DFT results

We ran DFT-PBE on fluorite-type ScH2 and found that its volume is 9.0 A^3/atom. Measurements on it find a volume of 9.12 Å³/atom (diffraction). When monoclinic RuCoNi2 (Cc, no. 9) (uniaxial strain ε = +1.2% along [100]) is calculated with DFT-r2SCAN, the net magnetic moment μ is 1.02 μB per atom. We ran DFT-PBE on trigonal Ga2AlP3 (P3m1, no. 156) (using the Ga2AlAs3 cell parameters) and found that its G_H is 42.79 GPa, its Hill Young's modulus E_H is 95.80 GPa, its C11 is 103.7 GPa, its C12 is 14.06 GPa and its C13 is 8.29 GPa. When orthorhombic HfTi2TaSi4 (Pmmm, no. 47) (16 GPa) is calculated with PET-OMat-S (machine-learned potential), the volume is 14.3 A^3/atom. When hexagonal Pt2Si3 (P63/mmc, no. 194) (-2.25% (0001) biaxial strain) is calculated with DFT-PBE, the length of lattice vector a is 3.852 Å, the cell parameter along the c axis is 12.28 Å, the crystallographic density D_x is 9.982 g/cm3, the mean distance to the closest neighbouring atom is 2.452 Å, the shortest Pt nearest-neighbour distance is 2.411 Å and the d_max from Pt to its first coordination shell is 2.746 Å. Measurements on Pt2Si3 (P63/mmc) find a = 3.841, c = 11.924 Å (film, X-ray diffraction). When hexagonal LaNi2Zn (P63/mmc, no. 194) (+2.4% (0001) biaxial strain) is calculated with DFT-PBEsol, the length of lattice vector a is 5.319 Å, the cell parameter along the c axis is 15.77 Å, the crystallographic density D_x is 8.295 g/cm3, the mean distance to the closest neighbouring atom is 2.608 Å, the shortest La nearest-neighbour distance is 2.971 Å and the d_max from La to its first coordination shell is 3.358 Å. When nickeline (NiAs) (5 GPa) is calculated with PET-MAD-S 1.6 (machine-learned potential), the volume is 13.6 A^3/atom. Measurements on NiAs (P63/mmc) at ambient pressure find a volume of 14.07 Å³/atom (diffraction). When Mn3Ru3AsP2 (P-6) is calculated with WC, the calculated bandgap energy is 0.00 eV. When rhombohedral InAlSe3 (R32, no. 155) is calculated with PBE+D3 (remark: doubtful: the gap is so narrow that the bands may be crossed or inverted), the calculated direct gap E_g,dir is 0.278 eV. When tetragonal ReMoO6 (P4mm, no. 99) is calculated with DFT-r2SCAN, the near-Fermi-level density of states (DOS, window half-width ≈ 0.2 eV) is 0.166 states/eV per atom. When orthorhombic FePtPdNi (Pmmm, no. 47) is calculated with EAM (force field) (remark: without LO-TO splitting), the highest phonon wavenumber at q = 0 (without LO–TO splitting) is 254 1/cm. We ran BLYP on InAl3O6 (Cm) (+1.6% biaxial strain in the (001) plane) and found that its calculated direct gap E_g,dir is 3.299 eV. We ran MACE-MPA-0 (machine-learned potential) on rhombohedral K3CO3F (R-3c, no. 167) (-1% (10-10) biaxial strain) and found that its volume is 16.9 A^3/atom. In experiments on unstrained K3CO3F (R-3c), the volume is 16.27 Å³/atom (diffraction). We ran PET-OMAD-S (machine-learned potential) on monoclinic In3Sb3P4As2 (Cm, no. 8) (remark: without LO-TO splitting) and found that its highest phonon wavenumber at q = 0 (without LO–TO splitting) is 311 1/cm. We ran DFT (LDA) on spinel ZnNi2O4 and found that its near-Fermi-level density of states (DOS, window half-width ≈ 0.4 eV) is 0.615 states/eV per atom, its spin polarization P close to the Fermi level is 63.41 % and its highest spin moment of any atom is 0.693 Bohr magnetons. We ran PET-OMat-S (machine-learned potential) on SnSi2Ge3 (I-4m2) and found that its G_H is 38.65 GPa, its Hill Young's modulus E_H is 95.37 GPa, its C11 is 116.6 GPa, its C12 is 21.79 GPa, its C13 is 41.25 GPa and its C33 is 95.72 GPa. When orthorhombic Fe4Co (Fmmm, no. 69) (uniaxial strain ε = +2% along [010]) is calculated with DFT-PBE (remark: doubtful), the near-Fermi-level density of states (DOS, window half-width ≈ 0.2 eV) is 0.803 states/eV per atom. We ran CHGNet 0.3.0+D3(BJ) (machine-learned potential) on cubic Sc3InN4 (Pm-3m, no. 221) (-1.6% (001) biaxial strain) and found that its volume is 11.2 A^3/atom. When a 2D sheet of Bi2Ga4Se6Te3 is calculated with DFT-PBE, the near-Fermi-level density of states (DOS, window half-width ≈ 0.2 eV) is 0.210 states/eV per atom. When trigonal Rb2GeF6 is calculated with DFT-PBE, the static k value is 7.6. When tetragonal CdInGaSe4 (I-4, no. 82) (-4.5% (110) biaxial strain, out-of-plane dimension fixed) is calculated with DFT-r2SCAN, the hole effective mass m_h* harmonically averaged over directions is 0.286 mₑ, the energy relative to the unstrained structure is 34.77 meV/atom and the mean in-plane normal stress in the tension-positive convention is -4.867 GPa. When monoclinic CdPTe3 (C2/m, no. 12) is calculated with RPBE+D3 (remark: doubtful: it includes the strain energy of another functional's geometry), the formation energy per atom is -0.09 eV per atom. We ran PBE+D3(BJ) on In2Ga2SSe3 (P3m1) (-1.5% biaxial strain in the (0001) plane) and found that its length of lattice vector a is 3.783 Å, its crystallographic density D_x is 5.208 g/cm3, its mean distance to the closest neighbouring atom is 2.525 Å, its shortest Se nearest-neighbour distance is 2.482 Å and its d_max from Se to its first coordination shell is 2.608 Å. We ran DFT-r2SCAN on orthorhombic NbMoSi4 (Cmme, no. 67) and found that its crystallographic density D_x is 5.958 g/cm3, its mean distance to the closest neighbouring atom is 2.630 Å, its length of lattice vector a is 4.591 Å, its unit cell dimension b is 7.991 Å, its cell parameter along the c axis is 9.153 Å and its average Nb-site bond length (10 nearest neighbors) is 2.660 Å.